First-principles data

formula	space group	theory	cell volume per atom [A^3/atom]	experimental value
tetragonal Sr$_2$Ir$_3$AgGa$_4$	P$\bar{4}$m2	DFT-r2SCAN	19.5	-
orthorhombic TaRh$_6$In$_5$	Cmmm	DFT-r2SCAN	16.4	-
RbLiTlI3	P21/m	r2SCAN+rVV10	40.6	-
tetragonal Mn$_3$Pd$_4$Al	I4/mmm	DFT-r2SCAN	14.7	-
tetragonal YPt$_2$GeSi	P4/nmm	DFT-r2SCAN	17.8	-
tetragonal Ba$_2$Sr$_4$Bi$_3$O$_2$	I4/mmm	r2SCAN+rVV10	32.4	-
hexagonal MgZrCu$_2$	P6$_3$/mmc	DFT-r2SCAN	16.4	-
corundum-type Tl$_2$O$_3$	-	DFT-r2SCAN	14.4	Tl2O3 (Ia-3): volume 14.65 Å³/atom (diffraction)
orthorhombic Y$_3$MgC$_3$	Pmma	r2SCAN+rVV10	19.1	-
monoclinic NpB$_2$O$_6$	C2	r2SCAN+rVV10	12.4	-
triclinic C$_{12}$H$_{10}$N$_2$O$_3$	P$\bar{1}$	r2SCAN+rVV10	9.4	-
monoclinic C$_2$H$_{10}$CdCl$_4$N$_2$	P2$_1$/c	r2SCAN+rVV10	12.0	volume 12.13 Å³/atom (298 K, diffraction)
orthorhombic CaAuIn$_2$	Cmcm	DFT-r2SCAN	23.6	volume 23.29 Å³/atom (diffraction)
tetragonal La$_2$PdCu$_3$Al$_4$	P$\bar{4}$m2	DFT-r2SCAN	18.9	-
PuBr3F	P1	r2SCAN+rVV10	30.8	-
triclinic C$_{12}$H$_{32}$Er$_2$O$_{22}$	P$\bar{1}$	r2SCAN+rVV10	8.4	-
orthorhombic Ca$_3$SnI$_2$	Immm	r2SCAN+rVV10	34.6	-
monoclinic SrMn(AsO$_4$)$_2$	C2/m	r2SCAN+U	13.1	-
ZnRuSbO6	P42nm	DFT-r2SCAN	11.0	-
BaAgCuBr5	C2/c	r2SCAN+U+rVV10	29.9	-
monoclinic NaLiScCl$_5$	C2/c	r2SCAN+rVV10	23.8	-
orthorhombic TiCrAl	Amm2	DFT-r2SCAN	15.6	-
orthorhombic Ta$_5$Nb$_2$W	Pbam	DFT-r2SCAN	17.9	-
hexagonal Zr$_2$CoAs$_2$	P6$_3$/mmc	DFT-r2SCAN	17.4	-